Computed values

G₀W₀@r2SCAN predicts that ferruccite (sodium tetrafluoroborate) has a minimum direct G0W0 band gap (r2SCAN starting point) of 14.30 eV and a difference between the direct and fundamental band gaps (G0W0 from r2SCAN) of 0.28 eV.
r2SCAN meta-GGA predicts that Tb2Rh2CuBe (#12) has a ρ of 10.05 g/cc, an energy relative to competing phases of 65 meV atom⁻¹ and a N(E_F) of 0.51 per eV per atom.
r2SCAN meta-GGA gives Pr2NiSiO6 (R-3) an average volume per atom of 10.9 Å3/atom.
HSE06 hybrid DFT gives K4PbO4 (#121) a calculated E_g (direct) of 3.17 eV.
r2SCAN meta-GGA predicts that YFe2GaC (Cmcm) has a formation energy per atom of -0.30 eV/atom.
r2SCAN meta-GGA predicts that LaPt2SnSi (#129) has an average volume per atom of 20.3 Å3/atom.
r2SCAN meta-GGA predicts that ZrPdAuIn (F-43m) has a formation energy per atom of -0.65 eV/atom.
r2SCAN+D4 predicts that LaAlCO (#129) has a ρ of 5.37 g/cc and an energy relative to competing phases of 104 meV atom⁻¹.
DFT (PBE) gives ScAg4 (I4/m) an average volume per atom of 18.3 Å3/atom. When it is measured, the volume is 17.58 Å³/atom (diffraction).
r2SCAN meta-GGA predicts that LiAlVO3 (#12) has a formation energy per atom of -2.70 eV/atom.
HSE06 hybrid DFT gives LiAuO2 (Pmna) an average volume per atom of 11.9 Å3/atom.
DFT (PBE) predicts that MgCoGe (P4/nmm) has a ρ of 5.53 g/cc, an energy relative to competing phases of -72 meV atom⁻¹, an E_coh of 3.70 eV/atom and a N(E_F) of 0.58 per eV per atom.
HSE06 hybrid DFT predicts that CsLuO2 (P-3m1) has a formation energy per atom of -2.60 eV/atom.
r2SCAN meta-GGA predicts that YbGa (#221) has a magnetic moment per atom of 0.00 Bohr magnetons per atom.
r2SCAN meta-GGA gives Ti2AgN (#194) a magnetic moment per atom of 0.00 Bohr magnetons per atom.
AFQMC on cohesion (against r2SCAN+rVV10) gives NaSbBr6 (#148) a cohesive energy correction ΔE_coh from AFQMC of -0.05 eV/atom.